First-principles data

DFT-HSE06 run on ScSeS (P-1), (100) surface plane, slab thickness = 11.2 Å finished: surface energy per unit area = 0.66 J/m^2
DFT-r2SCAN run on MoCoGa (F-43m), tungsten dopant on a molybdenum site, on 1 of 8 sublattice sites finished: energy of substitution = 0.23 eV
DFT-PBEsol run on Sn3S5Se, phosphorus dopant on a sulfur site (site 2 of 2) in a sheet, on 1 of 20 sublattice sites finished: net spin magnetic moment per cell = 1 Bohr magnetons, maximum site-projected spin moment = 0.247 Bohr magnetons
PET-OMAD-S (machine-learned potential) run on BaMgAl2Si (Imm2) finished: bulk modulus B0 = 49 GPa
DFT-PBEsol run on Ti5Mn4Cu (P4/mmm), (101) surface plane, slab thickness = 11.6 Å finished: maximum site-projected spin moment = 3.331 Bohr magnetons
DFT-r2SCAN run on Ti6Ga2O (Fm-3m) (remark: doubtful: the gap is so narrow that the bands may be crossed or inverted) finished: theoretical minimum direct band gap = 0.208 eV
DFT-PBEsol run on Ba2BiTaO6 (R-3), Sn substituting for Ta, 1 in 4 (remark: doubtful) finished: net spin magnetic moment per cell = 0.310 Bohr magnetons, maximum site-projected spin moment = 0.019 Bohr magnetons
DFT-r2SCAN run on bcc Au, substitutional aluminum impurity, on 1 of 32 sublattice sites finished: unit-cell edge length a = 3.272 Å, mean dopant-site bond length (CN = 8) = 2.708 Å, volumetric strain based on volume per atom = -0.562 %
PET-MAD-S 1.6 (machine-learned potential) run on Y2PtTe (R-3m) finished: heat of formation = -1.45 eV per atom
DFT-r2SCAN run on Mo15Si2Sb10 (C2/m), distant pair finished: density of electronic states g(E) within roughly 0.4 eV on either side of the Fermi level = 0.515 states/eV per atom, pair interaction energy (negative = attractive) = -0.119 eV
DFT-r2SCAN run on Y2ScGa2 (P4/mbm), neutral gallium vacancy, 30-site supercell finished: density of electronic states g(E) within roughly 0.4 eV on either side of the Fermi level = 0.810 states/eV per atom
HSE12s run on Sr2RhZn (R3m), (11-20) surface plane, slab thickness = 8.6 Å finished: E_vac − EF = 2.65 eV
DFT-HSE06 run on LiAlMo2O8 (P-1), vanadium dopant on a molybdenum site (site 1 of 2), on 1 of 8 sublattice sites finished: energy of substitution = 0.89 eV
DFT (LDA) run on YScNi2Zn (Imm2), (010) surface, 10.4 Å film finished: density of electronic states g(E) within roughly 0.2 eV on either side of the Fermi level = 0.903 states/eV per atom
HISS run on InAl2AsSb2 (Imm2), (010) surface plane, slab thickness = 19.4 Å finished: conduction band minimum below the vacuum level = 4.08 eV
DFT-PBEsol run on CaRhSb2 (P4/nmm), (100) surface plane, slab thickness = 8.6 Å finished: theoretical electronic band gap = 0.00 eV
DFT-HSE06 run on Ti3Rh2NiGaAl2 (Amm2), neutral rhodium vacancy, 27-site supercell finished: density of electronic states g(E) within roughly 0.4 eV on either side of the Fermi level = 0.344 states/eV per atom
DFT-HSE06 run on ScInTe2 (R3m), neutral tellurium vacancy (site 1 of 2), 28-atom supercell, elemental reference states (remark: doubtful: it includes the strain energy of another functional's geometry) finished: defect formation enthalpy ΔHf = 3.17 eV
HISS run on Rb2LiGaF6 (R-3m) finished: theoretical largest gap near EF = 10.17 eV, theoretical HOMO-LUMO energy gap ΔEHL = 10.17 eV
DFT-HSE06 run on In3AlAs2Sb2 (Pmm2), selenium dopant on an arsenic site (next to 4 In), on 1 of 8 sublattice sites finished: theoretical largest gap near EF = 0.314 eV, theoretical HOMO-LUMO energy gap ΔEHL = 0.000 eV
r2SCAN+rVV10 run on MnSn2 (I4/mcm), Nb substituting for Mn, 1 in 8 (remark: doubtful) finished: energy of substitution = -0.23 eV
r2SCAN+D3(BJ)+SOC run on SnPt3S2Se6 (Pm), atomically thin sheet, 1L (remark: doubtful: it includes the strain energy of another functional's geometry) finished: heat of formation = -0.37 eV per atom
PBEsol+D3(BJ) run on AgBSe2 (P-1), atomically thin sheet, 1L (remark: doubtful: it includes the strain energy of another functional's geometry) finished: heat of formation = 0.21 eV per atom
r2SCAN+D3(BJ) run on ScOCl (Pmmn), atomically thin sheet, 3 ML finished: electron band mass = 1.25 m₀
DFT-r2SCAN run on Mg3CdSn2O8 (C2/m), indium dopant on a tin site, on 1 of 4 sublattice sites finished: unit-cell edge length a = 10.68 Å, lattice parameter b = 6.279 Å, cell length c = 6.132 Å, mean dopant-site bond length (CN = 6) = 2.174 Å, volumetric strain based on volume per atom = 0.027 %
DFT-r2SCAN run on RbMnSe2 (I-4m2), neutral selenium vacancy, 36-atom supercell, elemental reference states finished: defect formation enthalpy ΔHf = 0.94 eV
HSEsol run on TaIr8Al27 (R3m), far pair finished: density of electronic states g(E) within roughly 0.4 eV on either side of the Fermi level = 0.134 states/eV per atom
r2SCAN+D3(BJ)-ATM run on Ca3SiO (Imma), hydrogen dopant on an oxygen site, on 1 of 6 sublattice sites finished: theoretical largest gap near EF = 0.449 eV, theoretical HOMO-LUMO energy gap ΔEHL = 0.000 eV; vs lab value: undoped Ca3SiO (Imma): band gap 0.87 eV (powder, diffuse reflectance)
DFT-r2SCAN run on SrSiO3 (Pm-3m), iridium dopant on a silicon site, 12.5% Ir doping finished: theoretical largest gap near EF = 2.639 eV, theoretical HOMO-LUMO energy gap ΔEHL = 0.000 eV
r2SCAN+rVV10 run on HfNiGe2 (Pmn21), (100) surface plane, slab thickness = 3.9 Å (remark: doubtful: it includes the strain energy of another functional's geometry) finished: surface energy per unit area = 1.39 J/m^2
DFT-HSE06 run on Zr3SnN (Cmcm), titanium dopant on a tin site, on 1 of 6 sublattice sites finished: energy of substitution = 1.68 eV
PET-OMat-S (machine-learned potential) run on Cs2K2NiO4 (Cm) finished: VRH shear modulus G = 9.25 GPa, isotropic Young's modulus in the Voigt–Reuss–Hill (VRH) scheme = 24.18 GPa, highest Γ-point phonon frequency of the simulation cell = 559.7 cm-1, E_mix (ref. Cs4NiO4 and K4NiO4, both C2/m) = 23.37 meV per atom, Voigt-Reuss-Hill Poisson ratio ν_VRH = 0.306, longitudinal wave velocity of the polycrystalline aggregate = 2.969 km s⁻¹